Q: What does PBEsol give for Ti2TaCu3 in P3m1 (pressurized to 15 GPa)?
A: The V/N is 13.1 A^3/atom.

As measured, unstrained TiO2 (P42/mnm) has a volume of 10.39 Å³/atom (300 K, diffraction).
Task: estimate the PET-MAD-S 1.6+D3(BJ) (machine-learned potential) result for titanium dioxide in P3_121 (uniaxial strain ∥ [0001]: -0.5%).
Answer: V/N 19.6 A^3/atom

Experimentally, GaBO3 (R-3c) has a volume of 8.53 Å³/atom (100 K, diffraction).
Task: estimate the PBEsol result for calcite-type GaBO3 in R-3c.
Answer: V/N 8.6 A^3/atom

Task: estimate the PET-MAD-S 1.6 (machine-learned potential) result for InGaPAs in R3m (+1.2% biaxial strain in the (0001) plane).
Answer: V/N 24.7 A^3/atom

Task: estimate the PBEsol result for ScCrH2 in Pmmm (uniaxial strain ∥ [001]: -1%).
Answer: V/N 10.0 A^3/atom

Q: What does MACE-MPA-0 (machine-learned potential) give for BaSrZr2O6 in Amm2 (-1.5% biaxial strain in the (001) plane)?
A: The V/N is 14.9 A^3/atom.

Task: estimate the PBEsol result for LiFeN in P6_3mc (uniaxial strain ∥ [0001]: -0.75%).
Answer: V/N 10.4 A^3/atom

Task: estimate the r²SCAN result for YInAlGaO6 in R3 (-0.5% equibiaxial strain in (0001)).
Answer: V/N 10.6 A^3/atom